Simulation summary

[DFT-PBEsol] cooperite (PtS), uniaxial strain ε = -1.5% along [001]: volume = 18.3 Å³/atom; vs experiment: unstrained PtS (P42/mmc): volume = 18.36 Å³/atom (diffraction)
[DFT-PBEsol] NaCl-type BaS, at p = 6 GPa: volume = 28.8 Å³/atom; vs experiment: BaS (Fm-3m) at ambient pressure: volume = 32.58 Å³/atom (diffraction)
[optB86b-vdW] Na3OCl (space group Pm-3m): volume = 18.1 Å³/atom; vs experiment: volume = 18.18 Å³/atom (diffraction)
[DFT-PBEsol] LaAl2Ge2 (space group No. 164): volume = 22.0 Å³/atom; vs experiment: volume = 22.43 Å³/atom (diffraction)
[DFT-r2SCAN] TaIr2Al (space group P4/mmm): volume = 14.6 Å³/atom
[MACE-MPA-0 (machine-learned potential)] PbTiSe3 (space group No. 99): volume = 28.8 Å³/atom
[DFT-PBEsol] cubic GaAs: volume = 22.7 Å³/atom; vs experiment: volume = 22.59 Å³/atom (diffraction)
[DFT-r2SCAN] SnCu2Sb (space group P-6m2): volume = 19.0 Å³/atom
[DFT-PBEsol] rock-salt MgO, biaxially strained by +2.4% in the (001) plane: volume = 9.7 Å³/atom; vs experiment: unstrained MgO (Fm-3m): volume = 9.31 Å³/atom (296 K, diffraction)
[DFT-PBEsol] AgNCO (space group No. 160): volume = 14.6 Å³/atom
[LAK] Ge2Si (space group No. 141), biaxially strained by +3% in the (001) plane: volume = 23.7 Å³/atom
[DFT-PBE] rock-salt MgSe, uniaxial strain ε = +1.5% along [110]: volume = 21.6 Å³/atom
[PET-OMAD-S (machine-learned potential)] SnSi3 (space group P3m1): volume = 23.3 Å³/atom
[PET-OMat-S (machine-learned potential)] HfTiO4 (space group No. 141): volume = 12.3 Å³/atom
[RPBE] rock-salt TiC (space group Fm-3m): volume = 10.4 Å³/atom; vs experiment: volume = 10.13 Å³/atom (diffraction)
[DFT (LDA)] Li5Sn2 (space group R-3m): volume = 16.8 Å³/atom; vs experiment: volume = 18.37 Å³/atom (diffraction)
[DFT-PBEsol] KLiSe (space group No. 129): volume = 23.8 Å³/atom; vs experiment: volume = 24.62 Å³/atom (diffraction)
[PET-OMAD-S (machine-learned potential)] SbAlN2 (space group No. 166): volume = 11.5 Å³/atom
[DFT-r2SCAN] 3C-SiC (space group F-43m), at 4 GPa: volume = 10.1 Å³/atom; vs experiment: SiC (F-43m) at ambient pressure: volume = 10.35 Å³/atom (diffraction)
[SevenNet-l3i5 (machine-learned potential)] B1 TaC: volume = 11.2 Å³/atom; vs experiment: volume = 11.04 Å³/atom (diffraction)
[DFT-PBE] tetragonal SrSi2: volume = 23.0 Å³/atom; vs experiment: volume = 22.63 Å³/atom (diffraction)
[PET-OMAD-S (machine-learned potential)] hexagonal diamond Si (space group P63/mmc), +1% biaxial strain in the (0001) plane: volume = 20.4 Å³/atom; vs experiment: unstrained Si (Fd-3m): volume = 20.02 Å³/atom (298 K, diffraction)
[PET-MAD-S 1.6 (machine-learned potential)] B1 SrS, biaxially strained by +1.2% in the (001) plane: volume = 28.2 Å³/atom; vs experiment: unstrained SrS (Fm-3m): volume = 27.14 Å³/atom (diffraction)
[DFT-PBE] AlRhCu6 (space group No. 187): volume = 12.6 Å³/atom
[DFT-r2SCAN] β-CsCl: volume = 42.9 Å³/atom; vs experiment: volume = 43.24 Å³/atom (diffraction)
[GFN1-xTB (tight binding)] GeSiC2 (space group No. 115), biaxially strained by +2% in the (100) plane: volume = 12.1 Å³/atom
[MACE-MPA-0 (machine-learned potential)] bcc Nb, biaxially strained by -0.75% in the (001) plane: volume = 18.1 Å³/atom; vs experiment: unstrained Nb (Im-3m): volume = 18.56 Å³/atom (diffraction)
[DFT-PBEsol] GaAl2P2Sb (space group No. 8): volume = 22.9 Å³/atom
[DFT-r2SCAN] LiGaO2 (space group I41/amd): volume = 8.7 Å³/atom; vs experiment: LiGaO2 (Pna21): volume = 10.75 Å³/atom (diffraction)
[DFT-r2SCAN] cubic BAs (space group F-43m), +3% biaxial strain in the (001) plane: volume = 14.3 Å³/atom; vs experiment: unstrained BAs (F-43m): volume = 13.63 Å³/atom (diffraction)
[DFT-PBEsol] CaPb (space group No. 123): volume = 28.7 Å³/atom
[DFT-PBEsol] ZB InP, at p = 1.5 GPa: volume = 24.9 Å³/atom; vs experiment: InP (F-43m) at ambient pressure: volume = 25.27 Å³/atom (diffraction)